Simulation summary

r2SCAN+rVV10 run on AlBiCdTe [#160] finished: phonon cut-off frequency ν_max = 313 cm^-1, highest longitudinal-optic mode frequency at the Brillouin zone centre = 312 cm^-1, centroid of the phonon DOS = 136 cm^-1, Debye temperature from the mean phonon frequency = 261 K, maximum phonon gap width Δω_max = 109 cm^-1, zero-point energy = 25.3 meV/atom
r2SCAN + SOC run on GaSiTe [R-3m], holes (remark: The undoped crystal's own electrons and holes change the coefficient by 10 μV/K or more up to 10¹⁸ per cm³ at 900 K, and the second set's often at heavier doping and lower temperature too. Those values hang on the gap, and on giving electrons and holes the same relaxation time. r2SCAN usually makes a gap too narrow. HSE06 gives these bands a gap of 1.08 eV) finished: peak thermoelectric power factor per relaxation time at 300 K = 3.1 ×10¹⁰ W/(m K² s), peak thermoelectric power factor per relaxation time at 600 K = 8.6 ×10¹⁰ W/(m K² s), peak thermoelectric power factor per relaxation time at 900 K = 15 ×10¹⁰ W/(m K² s)
r2SCAN+rVV10 run on As4In2Sr3 [#58] (remark: without LO-TO splitting) finished: top zone-centre optical mode = 221 cm^-1
DFT (r2SCAN) run on AlTaO4 [I41md], at 300 K finished: phonon thermal conductivity along the a axis = 11 W/mK, κ_lat (b axis) = 11 W/mK, LTC along the c-axis = 10 W/mK; vs observed: AlTaO4 (C2/m): thermal conductivity = 3.9 W/(m K) (polycrystal, 94.5% dense, 298 K, laser flash with DSC heat capacity)
hybrid DFT (HSE06) run on lanthanum tantalate (LaTaO4) [#61], Ta 4f7/2 XPS peak finished: binding energy E_B (E_VBM = 0) = 22.67 eV
HSE06 + SOC run on AgZn2InTe4 [I-42m], holes finished: S (600 K, doping 1e+18 cm⁻³) = 545 μV/K, S (600 K, doping 1e+19 cm⁻³) = 350 μV/K, S (600 K, doping 1e+20 cm⁻³) = 174 μV/K, S (600 K, doping 1e+21 cm⁻³) = 59 μV/K
HSE06 + SOC run on 1T-zirconium disulfide finished: S_undoped(900 K) with DOS scattering = 314 μV/K
DFT (r2SCAN) run on CGeO7Y2 [#2] finished: frequency of the strongest IR mode = 1427 cm^-1, intensity of the strongest IR band = 1725 km/mol, sum of infrared (IR) band intensities = 9000 km/mol, highest longitudinal-optic (LO) polar mode frequency = 1520 cm^-1
r2SCAN + SOC run on Cd2OS [#122], conduction-band electrons (remark: The undoped crystal's own electrons and holes change the coefficient by 10 μV/K or more up to 10¹⁸ per cm³ at 900 K, and the second set's often at heavier doping and lower temperature too. Those values hang on the gap, and on giving electrons and holes the same relaxation time. r2SCAN usually makes a gap too narrow. HSE06 gives these bands a gap of 1.33 eV) finished: S (900 K, doping 1e+18 cm⁻³) = -314 μV/K, S (900 K, doping 1e+19 cm⁻³) = -190 μV/K, S (900 K, doping 1e+20 cm⁻³) = -71 μV/K
DFT (r2SCAN) run on Ca4DyO(BO3)3 [Cm] (remark: signs depend on the cell's orientation) finished: electronic contribution to the Pockels coefficient r62 = -0.76 pm/V, electronic contribution to the Pockels coefficient r33 = 0.29 pm/V, electronic contribution to the Pockels coefficient r21 = -0.77 pm/V, electronic contribution to the Pockels coefficient r42 = -0.49 pm/V, electronic contribution to the Pockels coefficient r31 = 0.40 pm/V, electronic contribution to the Pockels coefficient r11 = 0.27 pm/V
r2SCAN and HSE06 run on gadolinium niobate (GdNbO4) [#13] finished: high-frequency dielectric constant = 4.38, ionic permittivity = 12.4, refractive index n = 2.09, birefringence = 0.092, reflectance in the transparent region below the gap = 0.125, electronic polarizability = 9.55 Å³ per formula unit
DFT (r2SCAN) run on FeNiSe4 [#14], at 300 K finished: frequency at 50% cumulative lattice thermal conductivity for 100 nm grains = 102 cm^-1, frequency at 90% cumulative lattice thermal conductivity for 100 nm grains = 169 cm^-1